{"compound": "Zn8S3Se3Te2", "space_group": "P3m1", "method": "LDA", "calculated E_gap (HOMO-LUMO) [eV]": 0.127}
{"compound": "lanthanum scandium thallium selenide (LaScTl2Se4)", "space_group": "P2/m", "system": "Hf on the Sc site, 1 out of 4", "method": "TASK", "calculated largest energy gap near the Fermi level [eV]": 1.840, "calculated E_gap (HOMO-LUMO) [eV]": 0.000}
{"compound": "titanium hafnium molybdenum carbide (Ti2HfMoC4)", "space_group": "C2/m", "system": "(010) slab, 4.6 Å thick", "method": "r2SCAN+SOC", "DOS within ~0.2 eV of EF [states/eV per atom]": 0.430}
{"compound": "ZrSe2Br2", "space_group": "C2/m", "system": "neutral Se interstitial, 30-atom cell", "method": "r2SCAN+D3(BJ)", "largest host-atom relaxation distance [angstrom]": 0.544}
{"compound": "RuIr3 intermetallic", "space_group": "C2/m", "system": "In on the Ir site (site 3 of 3), 1 out of 24", "method": "LDA", "remark": "doubtful: it includes the strain energy of another functional's geometry", "substitutional energy [eV]": 0.64}
{"compound": "tin sulfide (Sn5S6)", "space_group": "C2/m", "method": "HISS", "calculated electronic band gap [eV]": 0.87}
{"compound": "Ru3CuAl6 intermetallic", "space_group": "Amm2", "method": "LDA", "DOS within ~0.2 eV of EF [states/eV per atom]": 0.349}
{"compound": "Rh4InSe8", "space_group": "F-43m", "method": "r²SCAN", "DOS within ~0.4 eV of EF [states/eV per atom]": 0.554}
{"compound": "Pt2Pd8Sn intermetallic", "space_group": "C2/m", "method": "GGA-PBEsol", "remark": "without LO-TO splitting", "highest optical phonon frequency at Γ [cm^-1]": 209}
{"compound": "W2Cr intermetallic", "space_group": "I4/mmm", "system": "(101) slab, 11.6 Å thick", "method": "HSE06", "DOS within ~0.2 eV of EF [states/eV per atom]": 0.471}
{"compound": "cobalt carbide (Co2C)", "space_group": "Pnnm", "system": "Sb on the Co site, 1 out of 16", "method": "r²SCAN", "DOS within ~0.4 eV of EF [states/eV per atom]": 0.785}
{"compound": "Ir2Rh9Co intermetallic", "space_group": "P4/mmm", "system": "neutral missing Ir atom, pure-element reservoirs, 48-atom supercell", "method": "GGA-PBEsol", "remark": "not the ground state", "formation energy E_f [eV]": 1.78}
{"compound": "indium tin sulfide (In2Sn3S7)", "space_group": "P21/m", "system": "neutral missing S atom (site 6 of 7), 48-atom supercell", "method": "GGA-PBEsol", "calculated E_gap (HOMO-LUMO) [eV]": 0.000}
{"compound": "Ag", "space_group": "Fm-3m", "system": "(311) surface, 7.3 Å film", "expt.": "Ag (Fm-3m): mean surface energy = 1.14 J/m²", "method": "mBEEF", "remark": "doubtful: it includes the strain energy of another functional's geometry", "surface formation energy [J m⁻²]": 0.79}
{"compound": "potassium silver carbide (KAgC2)", "space_group": "P42/mmc", "method": "SevenNet-0 (machine-learned potential)", "cell volume per atom [A^3/atom]": 25.6}
{"compound": "Mo2Se3Te", "space_group": "P2/m", "expt.": "Mo2Se3Te (alloy, P63/mmc): optical gap = 1.42 eV (1 layer, photoluminescence peak)", "method": "rev-vdW-DF2", "calculated electronic band gap [eV]": 0.62}
{"compound": "scandium aluminum nitride (Sc7AlN8)", "space_group": "R-3m", "method": "r²SCAN", "heat of formation [eV/atom]": -2.07}
{"compound": "SnGeSi10", "space_group": "Pmm2", "system": "P on the Si site (site 8 of 10), 1 out of 20", "method": "GGA-PBEsol", "remark": "doubtful", "net μ_spin per cell [Bohr magnetons]": 0.093, "largest single-site spin moment (m_max) [Bohr magnetons]": 0.011}
{"compound": "hafnium selenide (Hf2Se3)", "space_group": "C2/c", "system": "(010) slab, 16.7 Å thick", "method": "r²SCAN", "surface formation energy [J m⁻²]": 0.64}
{"compound": "IrCo4Pt intermetallic", "space_group": "P-3m1", "system": "(10-10) slab, 6.8 Å thick", "method": "r²SCAN", "surface formation energy [J m⁻²]": 2.29}
{"compound": "silver gold gallium fluoride (Ag2AuGaF6)", "space_group": "C2/m", "method": "WC", "CBM effective mass [mₑ]": 0.92}
{"compound": "strontium calcium indium nitride (SrCaInN)", "space_group": "Cmcm", "system": "(001) slab, 9.9 Å thick", "method": "HSE06", "work function Φ [eV]": 3.19}
{"compound": "barium selenide (BaSe3)", "space_group": "Cmcm", "system": "S on the Se site (4-fold site), x_S = 16.7%", "expt.": "undoped BaSe3 (P-421m): band gap = 1.6 eV (powder, optical absorption edge)", "method": "HISS", "calculated largest energy gap near the Fermi level [eV]": 1.686, "calculated E_gap (HOMO-LUMO) [eV]": 1.686}
{"compound": "magnesium titanium oxide (Mg6TiO8)", "space_group": "Fm-3m", "system": "Ga on the Mg site, 1 out of 24", "method": "PET-OMat-S+D3(BJ) (machine-learned potential)", "substitutional energy [eV]": 3.05}
{"compound": "titanium niobium silicide (TiNbSi4)", "space_group": "C2/m", "system": "(100) slab, 6.8 Å thick", "method": "GGA-PBEsol", "calculated electronic band gap [eV]": 0.00}
{"compound": "TiMoSe4", "space_group": "Cm", "system": "sheet, 4 layers", "method": "r2SCAN+D3(BJ)", "⟨dNN⟩ [angstrom]": 2.528, "vertical height h between the lowest and highest atoms [angstrom]": 22.30, "average layer-to-layer distance [angstrom]": 6.326}
{"compound": "chalcopyrite ZnSiP2", "space_group": "I-42d", "system": "Pb on the Si site, x_Pb = 25%", "method": "HSE06", "lattice constant a [angstrom]": 5.481, "lattice constant c [angstrom]": 10.75, "⟨dNN⟩ (dopant site, 4-fold coordination) [angstrom]": 2.540, "atomic volume change ΔΩ/Ω0 [%]": 6.023}
{"compound": "barium silver arsenide (BaAg4As2)", "space_group": "P42/mnm", "system": "Se on the As site, 1 out of 8", "method": "r2SCAN+SOC", "DOS within ~0.4 eV of EF [states/eV per atom]": 0.198}
{"compound": "CsPbCl2Br", "space_group": "P4/mbm", "system": "(100) slab, 7.7 Å thick", "method": "HSE06", "electron affinity (EA) [eV]": 2.88}
{"compound": "calcium cadmium antimonide (Ca2CdSb2)", "space_group": "Pnma", "system": "(100) slab, 10.7 Å thick", "method": "HSE03", "remark": "doubtful: it includes the strain energy of another functional's geometry", "surface formation energy [J m⁻²]": 0.41}
{"compound": "Sn2Mo2S7Te", "space_group": "Cm", "method": "HSE06", "DOS within ~0.4 eV of EF [states/eV per atom]": 0.202}
{"compound": "SiO2", "space_group": "R-3", "system": "Ge on the Si site, 1 out of 12", "method": "HSE06", "remark": "doubtful: two programs disagree under PBEsol", "lattice constant a [angstrom]": 12.63, "lattice constant c [angstrom]": 7.275, "atomic volume change ΔΩ/Ω0 [%]": -1.189}